Computed values

hybrid DFT (HSE06) gives trigonal SnLuSbO₆ (space group P312, trigonal) a computed electronic band gap of 4.7 eV.

DFT (r2SCAN) predicts that orthorhombic Pt₃Zr₃Lu₂ (space group Ama2, orthorhombic) has a computed electronic band gap of 0.0 eV.

DFT (r2SCAN) predicts that marcasite cobalt disulfide has a computed electronic band gap of 0.0 eV. In experiments on CoS2 (Pa-3), the band gap is 0 eV (a metal, no gap).

hybrid DFT (HSE06) gives TlAlTe2 (space group I4/mcm) a computed electronic band gap of 1.0 eV.

hybrid DFT (HSE06) predicts that orthorhombic thallium fluoride (space group Pbcm, orthorhombic) has a computed electronic band gap of 3.7 eV.

DFT (r2SCAN) gives rhombohedral CaAl₂O₇B₂ (space group R3̄c, rhombohedral) a computed electronic band gap of 5.5 eV.

DFT (r2SCAN) gives β-KSiH3 (space group Pnma) a computed electronic band gap of 2.3 eV.

r2SCAN+rVV10 predicts that TlSc2InS4 (space group R-3m) has a computed electronic band gap of 0.5 eV.

r2SCAN+D4 predicts that PtTe5 (space group P2/m) has a computed electronic band gap of 0.0 eV.

hybrid DFT (HSE06) gives thorite (thorium silicate) a computed electronic band gap of 6.9 eV.

HSE06+D3 predicts that rhombohedral Y₂CaSe₄ (space group R3̄m, rhombohedral) has a computed electronic band gap of 2.4 eV.

DFT-PBE predicts that ZrTe3 (space group P21/m) has a computed electronic band gap of 0.0 eV. Experimentally, ZrTe3 (P21/m) has a band gap of 0 eV (monoclinic, a metal, no gap).

hybrid DFT (HSE06) gives KNa5P2 (space group Immm) a computed electronic band gap of 0.5 eV.

hybrid DFT (HSE06) predicts that trigonal Al₃BiO₆ (space group P3̄, trigonal) has a computed electronic band gap of 4.2 eV.

DD-r2SCANH with spin-orbit coupling predicts that orthorhombic Bi₂CsF₇ (space group Pmmn, orthorhombic) has a computed electronic band gap of 6.7 eV.

DD-r2SCANH with spin-orbit coupling predicts that rhombohedral ScY₃O₆ (space group R3̄, rhombohedral) has a computed electronic band gap of 7.3 eV.

HSE06+D3 gives ZnIn2Te4 (space group I-4) a computed electronic band gap of 1.8 eV. Experiment gives it a band gap of 1.4 eV (roughly, a direct gap, at an unstated temperature, by optical absorption).

DFT (r2SCAN) gives monoclinic OsPS (space group P2₁/c, monoclinic) a computed electronic band gap of 1.1 eV.

hybrid DFT (HSE06) predicts that monoclinic PdNiO₄ (space group P2/c, monoclinic) has a computed electronic band gap of 2.4 eV.

hybrid DFT (HSE06) predicts that trigonal Ba₂TeI₂ (space group P3̄m1, trigonal) has a computed electronic band gap of 3.3 eV.

hybrid DFT (HSE06) predicts that Ca2PCl (space group I41/amd) has a computed electronic band gap of 2.1 eV.

r2SCAN+U predicts that rhombohedral NiCdO₃ (space group R3̄, rhombohedral) has a computed electronic band gap of 1.4 eV.

hybrid DFT (HSE06) predicts that rhombohedral potassium hexafluoroantimonate (space group R3̄, rhombohedral) has a computed electronic band gap of 7.7 eV.

DFT (r2SCAN) predicts that hexagonal Mo₂ZrCdS₆ (space group P6₃/mcm, hexagonal) has a computed electronic band gap of 0.6 eV.